Simulation summary

r2SCAN+rVV10 predicts that orthorhombic Bi3 O1 Sr6 in Cmc21 has a net magnetic moment μ of 0.00 μB/atom.
r2SCAN+rVV10 predicts that rhombohedral Ba1 Na1 Nb1 O6 Ti1 in R3m has a formation energy from the elements of -3.11 eV/atom.
DFT-HSE06 gives monoclinic Li2 Nb4 O11 in Cc a net magnetic moment μ of 0.00 μB/atom.
DFT-HSE06 predicts that rhombohedral Au1 S2 Sc1 in R-3m has an average volume per atom of 23.0 Å³/atom.
DFT-HSE06 predicts that cubic cesium trichlorostannate (CsSnCl3) in I23 has a computed bandgap of 1.84 eV. In the lab, CsSnCl3 (cubic perovskite, Pm-3m) shows a band gap of 2.83 eV (powder, 300 K, UV-visible diffuse reflectance).
r2SCAN+rVV10 gives orthorhombic In1 K5 S4 in Pbca a bulk modulus B0 of 14 GPa.
r2SCAN+rVV10 gives trigonal H4 Mg3 O1 in P-3m1 a shear modulus μ of 28 GPa and an E-modulus of 67 GPa.
DFT-HSE06 predicts that trigonal Cr1 Hg3 O6 in P3121 has a computed bandgap of 2.32 eV.